Simulation summary

GGA-PBEsol run on B-V2O5 (C2/c) finished: mean atomic volume = 10.1 Å3/atom; vs experiment: V2O5 (Pmmn): volume 12.65 Å³/atom (diffraction)
HSE06 hybrid DFT run on Cu-In compound CuIn4 (C2/m), neutral N interstitial, 30-atom host supercell finished: mean density of states in a window of roughly ±0.4 eV centred on E_F = 0.330 states/eV per atom
GGA-PBEsol run on WCoGe (tungsten cobalt germanide) (P-62m), (10-10) facet, 15.6 Å thick finished: mean density of states in a window of roughly ±0.2 eV centred on E_F = 1.058 states/eV per atom, spin polarization P close to the Fermi level = -19.70 %, maximum spin magnetic moment on a single atom = 0.930 Bohr magnetons
GGA-PBEsol run on Hf-Au-Cu-Zn compound Hf3AuCu2Zn3 (P-62m) finished: compression modulus = 142 GPa
GGA-PBEsol run on Mg-Nb-Fe compound Mg3NbFe8 (Cm), Cu substituting for Fe (site 3 of 4), 1 in every 24 substituted finished: mean density of states in a window of roughly ±0.4 eV centred on E_F = 0.919 states/eV per atom, spin polarization P close to the Fermi level = -7.61 %, total spin moment per cell = 34.62 Bohr magnetons, maximum spin magnetic moment on a single atom = 1.791 Bohr magnetons
HISS+SOC run on InGa4AlSb6 (indium gallium aluminum antimonide) (Cm) finished: average electron effective mass = 0.15 m0
GGA-PBEsol run on CaMnIrGe2 (calcium manganese iridium germanide) (I-4m2), Ni substituting for Ir, doped with 11.1% nickel finished: mean density of states in a window of roughly ±0.4 eV centred on E_F = 0.492 states/eV per atom, spin polarization P close to the Fermi level = -18.70 %, total spin moment per cell = 22.73 Bohr magnetons, maximum spin magnetic moment on a single atom = 2.665 Bohr magnetons
TM run on Au-Zn-Al compound Au5Zn2Al2 (C2/m), (001) facet, 10.4 Å thick (remark: doubtful: it includes the strain energy of another functional's geometry) finished: surface energy γ = 1.03 J/m2